cubic CoTi (space group Pm-3m), -2.4% axial strain in the [111] direction; LDA (VWN) (remark: doubtful); largest single-site spin moment (m<sub>max</sub>) 0.000 Bohr magnetons
orthorhombic Mn<sub>3</sub>B<sub>4</sub> (space group Immm), at 4 GPa; r2SCAN; unit-cell edge length a 2.931 angstrom; lattice constant b 2.986 angstrom; c-axis lattice parameter 12.82 angstrom; mass density 6.159 g/cc; average nearest-neighbor distance 1.926 angstrom; min. Mn–1NN distance 2.152 angstrom; vs experiment: Mn3B4 (Immm): a = 2.96, b = 3.032, c = 12.86 Å (diffraction, on the paper's own axes); Mn3B4 (Immm) at ambient pressure: density 5.983 g/cm³ (X-ray)
cubic Hg<sub>3</sub>BeS<sub>4</sub> (space group P-43m), +1.2% biaxial strain parallel to (001); r2SCAN; ΔE vs. the undeformed cell 1.238 meV per atom; average in-plane stress (σ<sub>xx</sub> + σ<sub>yy</sub>)/2 (tensile > 0) 0.756 GPa
rhombohedral La<sub>2</sub>Mg<sub>3</sub>O<sub>6</sub> (space group R3m); r²SCAN+rVV10; enthalpy of formation -3.03 eV atom⁻¹
trigonal AlAgS<sub>2</sub> (space group P3m1), [1-100], [0001] shear strain component = +1.5%; DD-RSH-CAM; theoretical direct gap E<sub>g</sub>,dir 3.060 eV; vs experiment: unstrained AlAgS2 (chalcopyrite, I-42d): band gap 3.13 eV
rhombohedral Al<sub>4</sub>B<sub>3</sub>As<sub>7</sub> (space group R3m); r2SCAN; hole effective mass (harmonic mean over directions) 0.227 m_e
hexagonal Sc<sub>5</sub>Ge<sub>3</sub> (space group P6<sub>3</sub>/mcm), +2.4% axial strain in the [1-100] direction; PBEsol; density of electronic states g(E) within roughly 0.4 eV on either side of the Fermi level 0.697 states/eV per atom; ΔE vs. the undeformed cell 6.412 meV per atom; longitudinal stress in uniaxial tension (+) or compression (−) 4.294 GPa
graphite (C) (space group P6<sub>3</sub>/mmc), +1.5% axial strain in the [1-100] direction; r²SCAN+rVV10; cell volume per atom 8.8 A^3/atom; vs experiment: unstrained C (P63/mmc): volume 8.82 Å³/atom (diffraction)
orthorhombic SnPd<sub>5</sub> (space group Pmmn), at the lattice parameters of Pd<sub>5</sub>Al; HSE06; density of electronic states g(E) within roughly 0.4 eV on either side of the Fermi level 0.410 states/eV per atom
monoclinic CuYSTe (space group P2<sub>1</sub>/c), [010], [100] shear strain component = +1.5%; PET-OMat-S (machine-learned potential); ΔE vs. the undeformed cell 0.434 meV per atom; shear stress σ<sub>s</sub> 0.442 GPa
C3H3BrN2O3 (space group P21/m); HSEsol; theoretical VBM–CBM gap 4.28 eV
rhombohedral Zn<sub>2</sub>HgSn<sub>2</sub>Te<sub>5</sub> (space group R3m); MACE-MPA-0 (machine-learned potential) (remark: without LO-TO splitting); ω<sub>max</sub>(Γ) 164 cm^-1